With SOGGA, we obtain for rock-salt InN (-0.8% biaxial strain parallel to (110)) a volume of 12.3 Å³ per atom. In experiments on unstrained InN (P63mc), the volume is 15.39 Å³/atom (diffraction).